Computed values

| Crystal | Space group | Method | Volume per atom [Å3/atom] | lab value |
|---|---|---|---|---|
| orthorhombic B3CRu2 | Fmm2 | r²SCAN | 8.8 | - |
| IrRh2Al4 | Cmmm | HSE | 14.6 | - |
| tetragonal Al2CaCu2 | I4/mmm | GGA-PBEsol | 17.5 | - |
| monoclinic CdCl8K2PdZn | Cm | GGA-PBEsol | 25.1 | - |
| ilmenite-type SnTiO3 | R-3 | rVV10 | 15.7 | - |
| tetragonal Co6Sc4TaZr | I4/mmm | HSE | 16.2 | - |
| monoclinic I6K2Sn | P21/c | PBEsol+D3(BJ) | 36.7 | - |
| Cr3Pd | Pm-3n | r²SCAN | 12.3 | - |
| monoclinic Cd3RuZn3 | C2/m | r²SCAN | 17.8 | - |
| monoclinic Ge3Ru8Si9 | C2 | r²SCAN | 14.2 | - |
| LaAu4 | I4/mmm | MS-B86bl | 21.3 | - |
| InGa5Sb3As3 | Pmm2 | PET-MAD-S 1.6 (machine-learned potential) | 26.6 | - |
| monoclinic CdHgTe4Zn2 | Cm | HSE | 32.1 | - |
| triclinic AlMo2PtTiW3 | P1 | MACE-MPA-0 (machine-learned potential) | 15.7 | - |
| LaScPt2Ge2 | C2/m | r²SCAN | 19.9 | - |
| tetragonal CuGeSiTi | P4/nmm | CHGNet 0.3.0 (machine-learned potential) | 14.5 | - |
| orthorhombic HfPd2Pt | Cmcm | PET-MAD-S 1.6 (machine-learned potential) | 16.0 | - |
| monoclinic Al11Cu | C2/m | r²SCAN | 15.5 | - |
| CoPt2 | I4/mmm | EAM (force field) | 13.6 | - |
| rhombohedral Mn2SiY | R3m | MACE-MPA-0 (machine-learned potential) | 17.2 | - |
| orthorhombic Ba5P4 | Cmce | PET-OMat-S (machine-learned potential) | 33.3 | Ba5P4 (Pnma): volume = 32.10 Å³/atom (diffraction) |
| triclinic Ag6Cd2HgS6Se6Sn3 | P1 | HSE | 26.6 | - |
| hexagonal FI2La | P63/mmc | r2SCAN+D3(BJ) | 31.3 | - |
| monoclinic BeCu2GeS4 | C2 | PET-MAD-S 1.6 (machine-learned potential) | 17.1 | - |